At the PBE0 level, MnBa2TeO6 (Fm-3m) (under biaxial strain of +1.5% in the (001) plane, other dimensions fixed) (remark: not the ground state) shows a largest spin moment on one atom of 4.444 μB, an energy relative to the unstrained cell of 5.247 meV/atom and a mean in-plane stress, positive in tension of 3.851 GPa. Measurements on unstrained MnBa2TeO6 (Fm-3m) find an ordered moment of 4.34 μB (for Mn, 2.1 K, neutron powder diffraction).
According to r2SCAN, the calcium rhenium fluoride CaReF6 (R-3) has a largest spin moment on one atom of 1.780 μB.
At the SCAN+rVV10 level, the zirconium manganese oxide ZrMn2O6 (P-31m) (remark: not the ground state) shows a largest spin moment on one atom of 2.697 μB.
At the r2SCAN level, intermetallic Ti4NbCo (P4/mmm) (applied [001]–[100] shear of +2.25%) (remark: doubtful: two programs disagree under PBEsol) shows a largest spin moment on one atom of 1.188 μB.
According to r2SCAN+SOC, MgBeCu2F8 (P-1) has a largest spin moment on one atom of 0.794 μB and a largest orbital moment on one atom, in size of 0.051 μB.
At the r2SCAN level, the barium chromium fluoride BaCrF6 (R-3m) ((0001) in-plane biaxial strain of -1%) shows a largest spin moment on one atom of 1.782 μB, an energy relative to the unstrained cell of 1.152 meV/atom and a mean in-plane stress, positive in tension of -1.470 GPa.
At the LDA level, intermetallic NbCoPb (F-43m) (at the lattice parameters of NbIrPb) shows a largest spin moment on one atom of 0.000 μB.
According to PBEsol, intermetallic Pt7Ni (Fm-3m) has a largest spin moment on one atom of 0.904 μB, a Poisson's ratio (Hill average) of 0.360, a longitudinal speed of sound in a polycrystal of 4.401 km/s, a transverse speed of sound in a polycrystal of 2.059 km/s and an elastic Debye temperature of 282.7 K.
At the MVS level, the zinc iridium fluoride ZnIrF6 (R-3) shows a largest spin moment on one atom of 0.758 μB.
At the HSE06 level, the nickel tin fluoride NiSnF6 (R-3) (at 5 gigapascals) shows a largest spin moment on one atom of 1.805 μB.
At the r2SCAN level, the calcium nickel nitride Ca2NiN2 (I4/mmm) shows a largest spin moment on one atom of 1.125 μB.
At the MGGAC level, intermetallic NbPd2Cu (P4/mmm) (remark: doubtful: a missing or small moment may come from starting with too little spin, or none) shows a largest spin moment on one atom of 0.004 μB.
According to HSE06, Cd5Mn3Se4Te4 (R3m) (remark: not the ground state) has a largest spin moment on one atom of 4.618 μB.
At the HSE06 level, CuGeF6 (P-1) (under biaxial strain of -1.5% in the (001) plane, other dimensions fixed) shows a largest spin moment on one atom of 0.868 μB.
At the PBEsol level, the rubidium chromium fluoride RbCrF6 (R-3) ((0001) in-plane biaxial strain of -1.2%) shows a largest spin moment on one atom of 0.882 μB, an energy relative to the unstrained cell of 0.381 meV/atom and a mean in-plane stress, positive in tension of -0.363 GPa.
At the HISS level, Fe2Pb2OS2F2 (I4/mmm) (under biaxial strain of -3% in the (001) plane, other dimensions fixed) shows a largest spin moment on one atom of 3.448 μB, an energy relative to the unstrained cell of 25.22 meV/atom and a mean in-plane stress, positive in tension of -8.677 GPa.
At the vdW-DF-C09 level, Ba2LaRuO6 (P-1) (+0.5% biaxial strain in the (100) plane) (remark: not the ground state) shows a largest spin moment on one atom of 1.865 μB. As measured, unstrained Ba2LaRuO6 (P-1) has an ordered moment of 1.96 μB (powder, for Ru, neutron diffraction).
At the BLYP level, MnTiF6 (manganese(II) hexafluorotitanate) (R-3) shows a largest spin moment on one atom of 4.520 μB.
According to r2SCAN, NiK2F2Br2 (C2/m) has a largest spin moment on one atom of 1.631 μB.
At the r2SCAN level, CdMn2TiO6 (R3) (on the lattice of CdMn2SnO6) shows a largest spin moment on one atom of 4.222 μB.
According to PBEsol+U, the nickel platinum fluoride NiPtF6 (R-3) has a largest spin moment on one atom of 1.794 μB.
According to HSE06, Fe2As2O7 (C2/m) (remark: doubtful: it relaxed to a cell whose proportions differ from the given one's by over 8%) has a largest spin moment on one atom of 3.632 μB.
According to r2SCAN+rVV10, the iron gallium sulfide Fe2Ga2S5 (P-3m1) (remark: not the ground state) has a largest spin moment on one atom of 3.566 μB.
At the LDA+U level, AgNi2AlO4 (I-42m) (+2.4% biaxial strain in the (110) plane) (remark: doubtful: the cell isn't fully relaxed) shows a largest spin moment on one atom of 1.599 μB, an energy relative to the unstrained cell of 19.97 meV/atom and a mean in-plane stress, positive in tension of 4.367 GPa.